PBEsol predicts that CdZnO2 (P3m1) has a formation energy of -1.21 eV per atom.
LDA predicts that tetragonal NaLaRu₂O₆ (P4/mmm, no. 123) has a net magnetic moment of 0.00 μB per atom.
PBEsol predicts that double perovskite Ba₂CaIrO₆ (remark: not the ground state) has a largest spin moment on one atom of 1.076 μB.
PBEsol gives MnAs (Pnma) a longest distance from As to its first shell of neighbours of 2.537 Å.
optB88-vdW gives monoclinic Ta₂PdCoSi₄ (Pm, no. 6) (pressure: 3 GPa) a calculated band gap of 0.00 eV.
Measurements on BaZrO3 (Pm-3m) at ambient pressure find a Poisson's ratio of 0.237 (polycrystal, 96% dense, 298 K) and a Debye temperature of 544 K (from elastic constants, ultrasonic pulse echo). PBEsol gives cubic BaZrO3 (Pm-3m) (at 5 GPa) a Poisson's ratio (Hill average) of 0.257, a longitudinal speed of sound in a polycrystal of 7.115 km/s, a transverse speed of sound in a polycrystal of 4.069 km/s and an elastic Debye temperature of 556.0 K.
Measurements on unstrained GdNi5 (P6/mmm) find a saturation moment per atom of 1.13 μB. LDA+U predicts that hexagonal GdNi₅ (P6/mmm, no. 191) (+1.5% uniaxial deformation along [112̄0]) has a net magnetic moment of 0.99 μB per atom.
In experiments on GeO2 (rutile, P42/mnm), the band gap is 4.68 eV (10 K, optical absorption). PBE predicts that β-quartz GeO₂ has a calculated smallest direct gap of 3.072 eV.
PBEsol gives Ga2AlP3 (Cm) a formation energy of -0.45 eV per atom.
PBE gives HfZrC2 (Fd-3m) (remark: doubtful: it includes the strain energy of another functional's geometry) a formation energy of -0.95 eV per atom.
PBEsol gives rhombohedral InGa₃Al₂N₆ (R3, no. 146) a calculated band gap of 1.98 eV.
PBEsol gives orthorhombic Y₂Re₄SiGeC₂ (Amm2, no. 38) a lattice constant a of 7.315 Å, a lattice constant b of 3.936 Å, a lattice constant c of 10.83 Å, a density of 11.16 g/cm³, a mean distance to the nearest neighbour of 2.201 Å and a shortest distance from Ge to its first shell of neighbours of 2.513 Å.
PET-MAD-S 1.6 (machine-learned potential) predicts that SrNbO2Se (P4/mmm) has a volume of 17.5 Å³ per atom.
In the lab, CrN (Fm-3m) shows a Young's modulus of 400 GPa (B1-NaCl). In the lab, CrN (Fm-3m) shows a C11 of 540 GPa (film, X-ray diffraction strain analysis of a polycrystalline coating). PBEsol predicts that B1 CrN (remark: not the ground state) has a density of states within about 0.2 eV of the Fermi level of 1.119 states/eV per atom, a mean Fermi velocity of 2.606 10⁵ m/s, a spin polarisation near the Fermi level of 51.70 %, a shear modulus (Hill average) of 101.5 GPa, a Young's modulus (Hill average) of 264.5 GPa and an elastic constant C11 of 458.7 GPa.
PBEsol gives tetragonal PbSn₄Se₅ (I4/mmm, no. 139) ((001) plane strained biaxially by +2.4%) a lattice constant a of 4.328 Å, a lattice constant c of 29.79 Å, a density of 6.411 g/cm³, a mean distance to the nearest neighbour of 2.960 Å, a shortest distance from Sn to its first shell of neighbours of 2.938 Å and a longest distance from Sn to its first shell of neighbours of 3.060 Å.
PBEsol gives trigonal In₂GaAlN₄ (P3m1, no. 156) (-2.4% uniaxial deformation along [0001]) a volume of 13.0 Å³ per atom.
PBE gives tetragonal Ga₂PN (P4̄m2, no. 115) (pressure: 8 GPa) a change in volume of -6.306 %.
PBEsol gives triclinic Re₂O₄Cl₅ (P1, no. 1) ((001) plane strained biaxially by +0.75%) (remark: doubtful) a hole mass (harmonic mean over directions) of 5.479 m_e.
LDA gives orthorhombic PbSnO₂ (Pma2, no. 28) ((001) plane strained biaxially by +1%) (remark: doubtful: the k-points may have missed a band edge, or a crossing of bands) a calculated smallest direct gap of 1.715 eV.
LDA predicts that rhombohedral KRbGe₂O₃ (R3̄m, no. 166) (in the KRbSn₂O₃ lattice) has a mean distance to the nearest neighbour of 2.219 Å and a mean distance from the Ge site to its 3 nearest neighbours of 1.926 Å.
PET-OMAD-S (machine-learned potential) predicts that rhombohedral ordered ZnS₀.₅Se₀.₅ (R3m, no. 160) has an energy relative to the P3m1 structure of -2.69 meV/atom.
PET-OMat-S (machine-learned potential) gives Fe3Co2Ni (Cmmm) a formation energy of -0.01 eV per atom.
MACE-MPA-0 (machine-learned potential) predicts that monoclinic CuSbTe₂O₈ (Pm, no. 6) (remark: without LO-TO splitting) has a highest zone-center phonon frequency of 738 cm⁻¹.
Experimentally, NaVS2 (R-3m) has a = 3.57, c = 19.65 Å (α-NaFeO2 type, hexagonal axes). PBEsol predicts that O3-NaVS2 (R-3m) (remark: not the ground state) has a density of 3.278 g/cm³, a mean distance to the nearest neighbour of 2.521 Å, a lattice constant a of 3.527 Å, a lattice constant c of 19.48 Å and a mean distance from the S site to its 3 nearest neighbours of 2.427 Å.